Simulation summary

| Crystal | Symmetry | Case | Theory | Remark | Result | experiment |
|---|---|---|---|---|---|---|
| trigonal thallium platinum bismuth oxide TlPtBiO6 | P312 | +1.6% biaxial strain parallel to (10-10), zero out-of-plane strain | PBEsol | - | density of states within about 0.2 eV of the Fermi level 0.219 states/eV per atom; energy relative to the unstrained cell 4.684 meV/atom; mean in-plane stress, positive in tension 3.816 GPa | - |
| HgS | R3m | - | sX-LDA | - | calculated smallest direct gap 0.228 eV | HgS (cinnabar (alpha), P3121): band gap = 2.1 eV (direct) |
| tetragonal distrontium iridium tetroxide | I4/mmm | - | SevenNet-l3i5 (machine-learned potential) | - | bulk modulus 131 GPa | Sr2IrO4 (I41/acd): bulk modulus = 162 GPa (20 K, synchrotron powder XRD in a diamond anvil cell with helium) |
| ScCr2B6 | P6/mmm | - | PBEsol | - | volume 8.1 Å³/atom | - |
| tetragonal K3Na2AuO2Te | P-4m2 | (001) in-plane biaxial strain of +2% | HLE17 | - | hole mass (harmonic mean over directions) 1.617 m_e | - |
| CrSiSe3 | R-3 | - | mBJ | doubtful | hole mass (harmonic mean over directions) 0.611 m_e | - |
| orthorhombic magnesium indium tin nitride MgIn2SnN4 | Pmm2 | - | r2SCAN | - | lattice constant a 3.664 Å; lattice constant b 4.698 Å; lattice constant c 6.549 Å; density 6.315 g/cm³; mean distance to the nearest neighbour 2.100 Å | - |
| TiTaSTe3 | P3m1 | - | r²SCAN+D3(BJ) | - | formation energy -0.78 eV/atom | - |
| trigonal lead borophosphate | P3221 | - | LDA | - | hole mass (harmonic mean over directions) 1.754 m_e | - |
| ZrB12 | Fm-3m | +1.2% biaxial strain in the (111) plane | CHGNet 0.3.0 (machine-learned potential) | - | volume 7.9 Å³/atom | unstrained ZrB12 (Fm-3m): volume = 7.81 Å³/atom (140 K, diffraction) |
| rhombohedral intermetallic RuCo3Ni3 | R3m | (0001) in-plane biaxial strain of +0.75% | PET-OMat-S (machine-learned potential) | - | volume 11.5 Å³/atom | - |
| monoclinic tin(II) sulfide | P21/m | +3% biaxial strain parallel to (010), zero out-of-plane strain | HSE06 | - | mean distance to the nearest neighbour 2.626 Å; shortest distance from S to its first shell of neighbours 2.626 Å; longest distance from S to its first shell of neighbours 3.407 Å | - |
| Ir2Cu2Al3 | I4mm | - | r2SCAN | - | volume 13.1 Å³/atom | - |
| trigonal chromium sulfide chloride | P3m1 | at 6 GPa | HSE06 | - | calculated band gap 2.62 eV | - |
| tetragonal sodium gallium telluride NaGaTe2 | P-4m2 | - | PBEsol | - | volume 33.8 Å³/atom | - |
| TiNBr | R-3m | +0.75% biaxial strain in the (0001) plane | r²SCAN+D3(BJ) | - | volume 16.2 Å³/atom | unstrained TiNBr (Pmmn): volume = 18.26 Å³/atom (diffraction) |
| tetragonal K2Mg2SbBi | I-4m2 | - | HSE06 | - | density 3.852 g/cm³; mean distance to the nearest neighbour 3.175 Å; lattice constant a 9.708 Å; lattice constant c 16.74 Å | - |
| monoclinic LaRuGeSi | P21/m | - | HSE06 | - | bulk modulus 123 GPa | - |
| monoclinic tantalum tungsten arsenide Ta3WAs4 | Cc | - | LDA | - | calculated band gap 0.00 eV | - |
| monoclinic molybdenum chromium nitride Mo5CrN6 | C2/m | - | PBEsol | - | lowest optical phonon at the zone centre (negative if imaginary) -209.2 cm⁻¹ | - |
| monoclinic niobium tungsten molybdenum selenide NbWMoSe6 | Cm | (010) in-plane biaxial strain of -3% | HSE06+D3(BJ) | - | density of states within about 0.2 eV of the Fermi level 0.324 states/eV per atom | - |
| tetragonal intermetallic VMnFe | P4/nmm | - | LDA | doubtful: the cell isn't fully relaxed | magnetic moment 0.22 μB/atom | - |
| monoclinic Au2HgSiSSe3 | Cm | - | r2SCAN | doubtful: it relaxed to a cell whose proportions differ from the given one's by over 8%; without LO-TO splitting | highest zone-center phonon 490 cm-1 | - |
| monoclinic ordered TiSi0.5Ge1.5 | C2 | - | PET-OMAD-S (machine-learned potential) | - | volume 15.1 Å³/atom | - |